Computed values

When Ru<sub>2</sub>USi<sub>2</sub> in I4/mmm is calculated with r2SCAN+D4, the V/N is 16.4 Å³ per atom. When it is measured, the volume is 17.16 Å³/atom (diffraction). When NiYC<sub>2</sub> in Amm2 is calculated with r2SCAN+rVV10, the V/N is 12.0 Å³ per atom. When spinel CdIn2O4 in Fd-3m is calculated with SCAN, the V/N is 13.8 Å³ per atom. Experimentally, it has a volume of 13.75 Å³/atom (diffraction). When orthorhombic ruthenium sesquisilicide is calculated with BEEF-vdW, the V/N is 14.0 Å³ per atom. As measured, Ru2Si3 (Pbcn) has a volume of 13.45 Å³/atom (diffraction). We ran HSE06+D3 on Yb2Ti2O7 in Fd-3m and found that its V/N is 11.1 Å³ per atom. Experimentally, Yb2Ti2O7 (Fd-3m) has a volume of 11.68 Å³/atom (diffraction). We ran B3LYP on monoclinic WCaSr<sub>2</sub>O<sub>6</sub> and found that its V/N is 14.2 Å³ per atom. As measured, it has a volume of 13.84 Å³/atom (293 K, diffraction). When sursassite Mn<sub>2</sub>Al<sub>3</sub>Si<sub>3</sub>O<sub>14</sub>H<sub>3</sub> is calculated with revPBE, the V/N is 9.6 Å³ per atom. In the lab, it shows a volume of 9.33 Å³/atom (diffraction). When hexagonal chromium monohydride is calculated with revPBE, the V/N is 6.8 Å³ per atom. When Na2SO3 in P-3 is calculated with DFT-LDA, the V/N is 12.3 Å³ per atom. When it is measured, the volume is 13.10 Å³/atom (diffraction). We ran revPBE on Ruddlesden–Popper Ti<sub>2</sub>Sr<sub>3</sub>O<sub>7</sub> in I4/mmm and found that its V/N is 13.5 Å³ per atom. Experimentally, Ti2Sr3O7 (I4/mmm) has a volume of 12.92 Å³/atom (diffraction). We ran DFT (PBE) on rhombohedral bismuth selenide and found that its V/N is 31.9 Å³ per atom. When it is measured, the volume is 28.38 Å³/atom (diffraction). We ran AM05 on B20 CoSi in P213 and found that its V/N is 10.5 Å³ per atom. When K<sub>2</sub>CeP<sub>2</sub>O<sub>8</sub> in I4<sub>1</sub>/amd is calculated with optB86b-vdW, the V/N is 16.1 Å³ per atom. In experiments on K2CeP2O8 (I41/amd), the volume is 15.86 Å³/atom (diffraction). We ran vdW-DF2 on melilite-type CdSr<sub>2</sub>Ge<sub>2</sub>OS<sub>6</sub> and found that its V/N is 26.1 Å³ per atom. When GaSm<sub>4</sub>SbS<sub>9</sub> in Aea2 is calculated with rVV10, the V/N is 23.5 Å³ per atom. In experiments on it, the volume is 22.52 Å³/atom (293 K, diffraction). We ran RPBE on orthorhombic strontium bismuth niobate and found that its V/N is 15.2 Å³ per atom. Measurements on it find a volume of 13.53 Å³/atom (diffraction). We ran vdW-DF2 on CeSi in Pnma and found that its V/N is 25.8 Å³ per atom. Experimentally, CeSi (Pnma) has a volume of 24.42 Å³/atom (diffraction). When In<sub>3</sub>AgK<sub>2</sub>Se<sub>6</sub> in C2/c is calculated with r2SCAN meta-GGA, the V/N is 30.7 Å³ per atom. As measured, it has a volume of 29.69 Å³/atom (293 K, diffraction). When hcp magnesium in P6<sub>3</sub>/mmc is calculated with AM05, the V/N is 22.6 Å³ per atom. Measurements on it find a volume of 23.79 Å³/atom (diffraction). When CdDyCsSe<sub>3</sub> in Cmcm is calculated with r2SCAN+D3, the V/N is 31.0 Å³ per atom. Measurements on CdDyCsSe3 (Cmcm) find a volume of 31.00 Å³/atom (153 K, diffraction). We ran PBE+D3 on hcp Sc in P63/mmc and found that its V/N is 23.5 Å³ per atom. Experiment gives Sc (P63/mmc) a volume of 25.00 Å³/atom (diffraction). When zinc-blende CdSe in F-43m is calculated with PBE+D3, the V/N is 28.5 Å³ per atom. When CdSe (P63mc) is measured, the volume is 28.05 Å³/atom (diffraction). We ran optB86b-vdW on cementite (iron carbide) and found that its V/N is 9.2 Å³ per atom. As measured, it has a volume of 9.67 Å³/atom (100 K, diffraction). We ran optB86b-vdW on SrAl2O4 in P21 and found that its V/N is 13.7 Å³ per atom. Experimentally, it has a volume of 13.71 Å³/atom (diffraction).